1. SrPd2As2 (#139), 4 GPa: PET-MAD-S 1.6 (machine-learned potential) V/N 19 A^3/atom
2. AuCuSn2 (Pnnm): WC V/N 21 A^3/atom
3. In3AlB2As6 (#8), 2.5 GPa: MACE-MPA-0 (machine-learned potential) V/N 22 A^3/atom
4. Cu2InAlO4 (P-3m1), -1% biaxial strain in the (10-10) plane: DFT (PBEsol) V/N 12 A^3/atom
5. CdZn2S3 (#156), -2.4% [1-100] uniaxial strain: DFT (PBE) V/N 22 A^3/atom
6. Ti2MoNbRu4 (Pmmm): DFT (PBE) V/N 15 A^3/atom
7. ZrRuPBr (#25): PET-OMAD-S (machine-learned potential) V/N 21 A^3/atom
8. YBaCuRuO5 (#99), -0.8% (001) biaxial strain: PET-OMat-S (machine-learned potential) V/N 13 A^3/atom
9. Na4IrO4 (#87), 15 GPa: DFT (PBEsol) V/N 11 A^3/atom
10. InAlPSb (#25), +1.2% [001] uniaxial strain: PET-OMat-S (machine-learned potential) V/N 28 A^3/atom
11. SrSn2Si2 (#164), +2.25% [0001] uniaxial strain: DFT (PBE) V/N 28 A^3/atom
12. RuCoNiSi6 (P3m1): DFT (PBE) V/N 14 A^3/atom
13. 2H-SiC (#186), +1.5% (0001) biaxial strain: DFT (PBEsol) V/N 11 A^3/atom [experimental value: unstrained SiC (P63mc): volume 10.34 Å³/atom (diffraction)]
14. Pb8S3Se5 (#10): DFT-LDA V/N 27 A^3/atom
15. Mo2WO9 (P-3m1): DFT (PBEsol) V/N 14 A^3/atom
16. Ca3Au3SbPAs (P-6): MACE-MPA-0 (machine-learned potential) V/N 22 A^3/atom